With r2SCANh, we obtain for orthorhombic cesium vanadium trioxide (CsVO3) (Pbcm, orthorhombic) a calculated smallest valence-to-conduction band separation at the same k-point of 4.47 eV. Calculations on Tl-2212 (TBCCO-2212) with vdW-DF2 yield a P-wave velocity of 4.46 km s⁻¹, a transverse sound speed c_T of 2.46 km s⁻¹ and a T_Debye of 322 K. Measurements on it find a Debye temperature of 254 K (Tl-2212, polycrystal, calorimetric, low-temperature limit, low-temperature specific heat). Calculations on hexagonal close-packed yttrium with vdW-DF3-opt2 yield a P-wave velocity of 3.96 km s⁻¹, a transverse sound speed c_T of 2.21 km s⁻¹ and a T_Debye of 230 K. As measured, Y (P63/mmc) has a longitudinal speed of sound of 4280 m/s (α), a transverse speed of sound of 2.38 km/s (293 K) and a Debye temperature of 258 K (α, from elastic constants, at 0 K). Calculations on C15 CaAl2 (Fd-3m, cubic) with r2SCAN yield a cohesive energy of 3.46 eV atom⁻¹. With r2SCAN0, we obtain for orthorhombic lithium tetrahydridoborate an a of 7.192 Å, a length of lattice vector b of 4.365 Å and a lattice parameter c of 6.516 Å. Calculations on cubic perovskite potassium trifluoromagnesate with r2SCAN-L yield an a of 3.978 Å. Experiment gives KMgF3 (Pm-3m) a = 3.98 Å (perovskite). Calculations on B1 strontium monoxide with r2SCAN+D4 yield an elastic stiffness constant C33 of 188 GPa, an elastic stiffness constant C44 of 55.5 GPa and an elastic stiffness constant C66 of 55.5 GPa. As measured, it has a C44 of 56 GPa (single crystal, single-crystal ultrasonics). Calculations on lawrencite (iron dichloride) (R-3m, rhombohedral) (on the r2SCAN+U+rVV10 structure) with G0W0@r2SCAN (remark: by VASP) yield a calculated energy gap of 2.10 eV. With r2SCANh, we obtain for cubic europium(II) titanate (EuTiO3) (Pm-3m, cubic) a calculated smallest valence-to-conduction band separation at the same k-point of 0.21 eV. With PBE0, we obtain for cubic sodium chlorate (NaClO3) (P213, cubic) an elastic stiffness constant C33 of 47.6 GPa, an elastic stiffness constant C44 of 12.3 GPa and an elastic stiffness constant C66 of 12.3 GPa. As measured, it has a C44 of 11.6 GPa (cubic, single crystal, 298 K). Calculations on tetragonal lanthanum oxide bromide (LaOBr) (P4/nmm, tetragonal) with HSE06 yield a ΔE_f of -3.17 eV atom⁻¹. Calculations on tetragonal CeRhIn5 (P4/mmm, tetragonal) with AM05 yield an a of 4.629 Å and a lattice parameter c of 7.431 Å. Experiment gives it a = 4.638, c = 7.521 Å (tetragonal HoCoGa5-type, single crystal, 1.9 K, single-crystal neutron diffraction).